Computed values

According to DFT (PBE), LaNiZn in P-62m has a computed band gap E$_g$ of 0.00 eV.
When GaTaO4 (P2/c) is measured, the band gap is 4.61 eV (powder, diffuse reflectance). At the hybrid DFT (HSE06) level, GaTaO4 in I41/a shows a computed band gap E$_g$ of 4.91 eV.
At the hybrid DFT (HSE06) level, rubidium fluoroborate in P4/nbm shows a computed band gap E$_g$ of 9.72 eV.
At the hybrid DFT (HSE06) level, NaReO4 in Cmcm shows a computed band gap E$_g$ of 5.94 eV.
According to DFT (PBE), YbAuPb in F-43m has a computed band gap E$_g$ of 0.00 eV.
According to hybrid DFT (HSE06), CsSnBi in Imm2 has a computed band gap E$_g$ of 0.96 eV.
According to r2SCAN+D4, NbI3 in Pmmn has a computed band gap E$_g$ of 0.41 eV.
According to hybrid DFT (HSE06), zirconium(III) chloride in Pmmn has a computed band gap E$_g$ of 1.16 eV.
According to an optimally tuned hybrid with spin-orbit coupling, CsLuS$_2$ in R-3m has a computed band gap E$_g$ of 3.64 eV.
At the hybrid DFT (HSE06) level, RbGdTeS in Pmmn shows a computed band gap E$_g$ of 2.48 eV.
At the GW (G0W0@r2SCAN) level, BaCaCdSb2 in Cmc21 (start: r²SCAN) shows a computed band gap E$_g$ of 1.08 eV.
Measurements on LaGaO3 (orthorhombic perovskite, Pnma) find a band gap of 4.4 eV. According to hybrid DFT (HSE06), rhombohedral LaGaO3 in R-3c has a computed band gap E$_g$ of 5.47 eV.